Calculated properties

* HfSSe (P3m1): GW (G0W0 from PBE) calculated band gap Eg 1.29 eV
* tin monoxide (Cmce), starting from Cmca polymorph 1: PBE+D3(BJ) calculated band gap Eg 1.17 eV [measured: SnO (P4/nmm): band gap = 0.7 eV]
* ReSSe (P63mc): DFT-HSE06 calculated band gap Eg 0.00 eV [measured: ReSSe (alloy, P-1): optical gap = 1.39 eV (exciton peak in optical absorption)]
* bismuth sulfide, sheet: SCAN calculated band gap Eg 1.68 eV
* ZrGeN2 (R-3m): revPBE calculated band gap Eg 0.19 eV
* CaF2 (Fm-3m): AM05 calculated band gap Eg 7.35 eV [measured: band gap = 12.0 eV (fluorite)]
* cubic cesium silver bismuth chloride, under biaxial strain of -1.2% in the (111) plane: HSE06@PBE calculated band gap Eg 2.84 eV [measured: unstrained Cs2AgBiCl6 (elpasolite (double perovskite), Fm-3m): band gap = 2.77 eV (powder, indirect)]
* cerium monosulfide (Fm-3m): DFT-PBE calculated band gap Eg 0.00 eV [measured: band gap = 0 eV (cubic, metallic, no gap)]